Benchmark for C5H3Br2Cl2HgN (P21/c)

### Volume
| source | value | notes |
|---|---|---|
| r2SCAN+rVV10 | 16.98 Å³/atom | calculated |
| lab | 17.93 Å³/atom | 293 K, diffraction |